{"compound": "HfScGe4", "space_group": "Amm2, #38", "system": "compare: mixture", "method": "DFT-LDA", "V_LDA [Å^3/atom]": 17.04, "formation energy in the local density approximation [eV per atom]": -0.645}
{"compound": "MgMnTiS4", "space_group": "Imma", "method": "r2SCAN meta-GGA", "volume per atom [Å^3/atom]": 20}
{"compound": "NaCl-type GaTe", "method": "r2SCAN+rVV10", "current spin polarisation (positive for majority spin) [%]": 0.00, "rms group velocity of electrons at the Fermi energy [10⁵ m/s]": 12.64, "minimum plasma frequency over all directions [eV]": 7.77, "resistivity × mean free path (ρλ) [10⁻¹⁶ Ω m²]": 10.3, "best-axis resistivity scaling figure of merit ρ0 × λ [10⁻¹⁶ Ω m²]": 10.3, "worst-axis ρλ product [10⁻¹⁶ Ω m²]": 10.3}
{"compound": "BeHfSi", "space_group": "P63/mmc, #194", "method": "G0W0 from r2SCAN", "Fermi-level band narrowing in r2SCAN-based single-shot GW [%]": 0.00, "width of the occupied bands in r²SCAN-based single-shot GW [eV]": 7.34, "G_0W_0(r²SCAN) QP spectral weight Z at the Fermi energy": 0.742}
{"compound": "CaSnB2O6", "space_group": "R-3, #148", "method": "HSE06 hybrid DFT", "theoretical min. direct gap [eV]": 6.29, "density [g/cm^3]": 4.16, "E_hull (compound itself excluded from the hull) [meV atom⁻¹]": -13, "experiment": "density 4.2 g/cm³ (nordenskioldine, dolomite type, measured specific gravity)"}
{"compound": "Y3Se2S(010)", "space_group": "Immm, #71", "method": "r2SCAN+rVV10", "surface energy per unit area [J m-2]": 0.7}
{"compound": "FeSi-type RuSi", "method": "r2SCANh", "theoretical min. direct gap [eV]": 0.83, "density [g/cm^3]": 8.32, "E_hull (compound itself excluded from the hull) [meV atom⁻¹]": -93, "experiment": "band gap 0.26 eV (electrical transport), density 8.25 g/cm³ (FeSi type)"}
{"compound": "Zr4ScN5", "space_group": "I4/m, #87", "method": "r2SCAN with the coupling to phonons", "r2SCAN electronic specific heat coefficient γ, including any spin-orbit correction [mJ/(mol K²)]": 11.35}
{"compound": "Sn4Na3S8", "space_group": "C2/m, #12", "method": "r2SCAN+rVV10", "G-modulus [GPa]": 22, "Young's modulus (Y) [GPa]": 55}
{"compound": "Ga2Pd2Sr", "space_group": "P4/nmm, #129", "method": "r2SCAN meta-GGA", "E_f [eV per atom]": -0.8}
{"compound": "Be4IrV(10-11)", "space_group": "P63mc, #186", "method": "r2SCAN meta-GGA", "surface energy per unit area [J m-2]": 2.7}
{"compound": "Au2S3", "space_group": "Fdd2", "system": "(111) surface", "method": "r2SCAN+rVV10", "surface energy per unit area [J m-2]": 0.2}
{"compound": "La2Ca3Ge3O12", "space_group": "Ia-3d, #230", "method": "DD-r2SCANH with spin-orbit coupling", "theoretical E_gap [eV]": 6.1}
{"compound": "CuZr3O", "space_group": "Cmcm, #63", "method": "r2SCAN meta-GGA", "300 K resistivity of 8-nm-wide square nanowires from r2SCAN, corrected for spin-orbit interaction where applicable [μΩ cm]": 58.7, "Drude transport lifetime τtr at room temperature [fs]": 5.69, "phonon-limited resistivity at 77 K from the Ziman formula (r2SCAN, including any spin-orbit correction) [μΩ cm]": 15.90, "Drude plasma frequency calculated with r2SCAN [eV]": 3.06, "d ln ρe-ph/dT at room temperature (r2SCAN, SOC-corrected where applicable) [% per K]": 0.359, "resistivity anisotropy ρ_max/ρ_min (r2SCAN, with any spin-orbit correction)": 3.60}
{"compound": "TiMnCa2O6", "space_group": "P21/c, #14", "method": "r2SCAN+U", "G-modulus [GPa]": 114, "Young's modulus (Y) [GPa]": 287}
{"compound": "PbBi2S4", "space_group": "Pnma", "method": "strained cells' stresses (r2SCAN)", "P-wave modulus M as provided to AMSET [GPa]": 60}
{"compound": "CrLiP2O7", "space_group": "P21, #4", "method": "r2SCAN+U", "density [g/cm^3]": 3.07, "E_hull (compound itself excluded from the hull) [meV atom⁻¹]": -23, "experiment": "density 3.09 g/cm³ (calculated from X-ray cell, X-ray diffraction)"}
{"compound": "InScTe3", "space_group": "Cmc21, #36", "method": "r2SCAN+rVV10", "E_f [eV per atom]": -0.9}
{"compound": "cubic InSc3", "method": "r2SCAN, with independent particles", "film extinction coefficient at 365 nm": 2.07, "n (film, λ = 365 nm)": 2.20}
{"compound": "Ti2MnF9", "space_group": "P-3m1, #164", "method": "r2SCAN+U", "remark": "the magnetic order is undecided", "magnetic moment [Bohr magnetons per atom]": 0.5}
{"compound": "In5TlS6", "space_group": "P21/m, #11", "method": "r2SCAN+rVV10", "magnetic moment [Bohr magnetons per atom]": 0.0}
{"compound": "WAg2Se4", "space_group": "I-42m, #121", "method": "vdW-DF-cx", "volume per atom [Å^3/atom]": 26}
{"compound": "Mg2Ag6In", "space_group": "P42/mnm", "method": "r2SCAN, with independent particles", "film extinction coefficient at 365 nm": 2.76, "n (film, λ = 365 nm)": 0.86}
{"compound": "Cd2SeS", "space_group": "Pna21", "method": "HSE06 hybrid DFT", "volume per atom [Å^3/atom]": 27}
{"compound": "scheelite-type CaSeO4", "method": "HSE06+D3", "volume per atom [Å^3/atom]": 12}
{"compound": "B2 AlPd(111)", "method": "r2SCAN meta-GGA", "electron work function [eV]": 4.5}
{"compound": "Hf3MgN4", "space_group": "Pm-3m, #221", "method": "G0W0 from r2SCAN", "τe at 2 eV (G₀W₀) [fs]": 9.2, "G0W0 electron inelastic mean free path at 2 eV [nm]": 7.1, "G0W0 electron inelastic mean free path at 5 eV [nm]": 1.5, "hot-hole lifetime at 2 eV (G0W0) [fs]": 6.0, "inelastic mean free path (IMFP) of 2 eV holes from G₀W₀ [nm]": 4.88}
{"compound": "Ti2NbCo3", "space_group": "Imma", "method": "r2SCAN meta-GGA", "G-modulus [GPa]": 81, "Young's modulus (Y) [GPa]": 209}
{"compound": "V2TiO4", "space_group": "Fd-3m, #227", "method": "HSE06 hybrid DFT", "theoretical min. direct gap [eV]": 2.01}
{"compound": "Al4SiC4", "space_group": "P63mc", "system": "temperature: 300, grain: 1", "method": "Boltzmann equation in r2SCAN", "direction-averaged lattice contribution to the thermal conductivity at room temperature from Boltzmann transport theory at the r2SCAN level [W/(m K)]": 28.25, "smallest principal value of the lattice thermal conductivity tensor at room temperature from the Boltzmann transport equation with r²SCAN [W/(m K)]": 20.23, "anisotropy factor κ_lat(max)/κ_lat(min) at room temperature from the BTE with the r2SCAN meta-GGA": 1.59, "mean ratio of phonon line width to phonon frequency at room temperature (DFT-BTE, r2SCAN) [%]": 0.89, "Wigner coherence term as a fraction of the total lattice thermal conductivity at room temperature (r2SCAN, Boltzmann transport) [%]": 1.18, "κl,avg at room temperature and grain size d = 1 nm from r²SCAN Boltzmann transport calculations [W/(m K)]": 1.87}
{"compound": "Ba2InNbO6", "space_group": "Fm-3m", "method": "r2SCANh", "volume per atom [Å^3/atom]": 14}
{"compound": "VZr11O24", "space_group": "P1, #1", "method": "HSE06, on the structure from r2SCAN, of the electrons alone, at long wavelengths", "Δn": 0.064, "real part of the refractive index": 2.146}